DFT results

Pd10CoNi (space group I4/mmm) by PET-OMat-S (machine-learned potential) → volume 14.6 Å³ per atom
Au1 Ni4 (space group R-3m), P = 8 GPa by EAM (force field) → volume 11.8 Å³ per atom
Ni2 P2 Zr1 (space group I4/mmm) by PBEsol → volume 12.7 Å³ per atom
Co3 Ni1 Sn1 Y1 (space group P2/m) by PBEsol → volume 14.7 Å³ per atom
Ti2SiGeO8 (space group I-4m2) by r2SCAN+D3(BJ)-ATM → volume 10.0 Å³ per atom
O3 Si1 Tl1 (space group P-31m) by SevenNet-0 (machine-learned potential) → volume 15.3 Å³ per atom
K1 Na1 S2 Zn1 (space group P3m1) by HSE06 → volume 24.5 Å³ per atom
PdNi2InSb (space group P3m1) by MS-PBEl → volume 16.3 Å³ per atom
B2 In1 N3 (space group P3m1) by SevenNet-l3i5 (machine-learned potential) → volume 8.9 Å³ per atom
Ge2 Si1 (space group I41/amd), under biaxial strain of +1% in the (110) plane by r2SCAN → volume 22.1 Å³ per atom
Co1 La2 Ni1 Rh2 (space group C2/m) by HSE06 → volume 17.1 Å³ per atom
Cl1 N2 Na2 (space group C2/m) by LDA → volume 15.5 Å³ per atom
Cd1 Mg2 O4 Zn1 (space group R3m) by PBEsol → volume 10.3 Å³ per atom
Al1 Rh3 Y2 (space group R-3m) by r2SCAN → volume 17.8 Å³ per atom
Cr2 Mn1 (space group Cmcm), under biaxial strain of +1.6% in the (010) plane by PBEsol → volume 11.1 Å³ per atom
Cd2 O5 Zn3 (space group R3m) by MACE-MPA-0 (machine-learned potential) → volume 14.1 Å³ per atom
In3GaP3Sb (space group Pm) by PBEsol → volume 26.1 Å³ per atom
Al1 As6 Ga5 (space group P3m1) by GFN1-xTB (tight binding) → volume 23.6 Å³ per atom
Ca1 Cd2 Sb2 (space group C2/m) by PBEsol → volume 27.9 Å³ per atom [observed: Ca1 Cd2 Sb2 (P-3m1): volume = 28.44 Å³/atom (diffraction)]
La1 O2 S1 Sc1 (space group P4mm) by PBEsol → volume 17.9 Å³ per atom
Ba1 F6 Ge1 (space group R-3) by optPBE-vdW → volume 15.5 Å³ per atom [observed: Ba1 F6 Ge1 (R-3m): volume = 13.63 Å³/atom (diffraction)]
Al1 Ir3 Ta1 (space group Cmcm) by OFR2 → volume 14.8 Å³ per atom
CuAg (space group P4/nmm) by r2SCAN → volume 14.4 Å³ per atom
Cd1 Cl6 Rh1 Tl1 (space group P312) by rMS-RPBEl → volume 31.2 Å³ per atom
MoRu (space group P-6m2) by PET-MAD-S 1.6 (machine-learned potential) → volume 14.6 Å³ per atom
Ba2 Hf1 S4 (space group I4/mmm), under biaxial strain of -0.75% in the (001) plane by r2SCAN → volume 27.3 Å³ per atom
SnGe (space group C2/m), at 2 GPa by PBEsol → volume 27.5 Å³ per atom
Ag1 Al2 Cu1 Se4 (space group I-4) by LC-ωPBE → volume 22.5 Å³ per atom
As1 O1 Y1 Zn1 (space group R-3m) by HSE06 → volume 17.5 Å³ per atom
Li2 Ni3 Si1 (space group R-3m) by PBEsol → volume 12.0 Å³ per atom
Cd4 Se5 Te1 Zn2 (space group P3m1), P = 1.5 GPa by r2SCAN → volume 27.0 Å³ per atom
Cd1 O5 Zn4 (space group R3m) by MACE-MPA-0 (machine-learned potential) → volume 13.2 Å³ per atom